First-principles data

Q: What does r2SCAN+D3(BJ) give for SiSe2 (Ibam) (remark: doubtful: it relaxed to a cell whose proportions differ from the given one's by over 8%; without LO-TO splitting)?
A: The highest optical phonon frequency at Γ is 508 cm^-1.
Measurements on it find a highest zone-centre phonon of 515 cm⁻¹ (bulk chain structure of edge-sharing tetrahedra, Raman).

Task: estimate the PBEsol result for hexagonal Sc2PBi (P6_3/mmc, hexagonal) ((11-20)-plane biaxial strain: +1%).
Answer: volume per atom 22 Å³/atom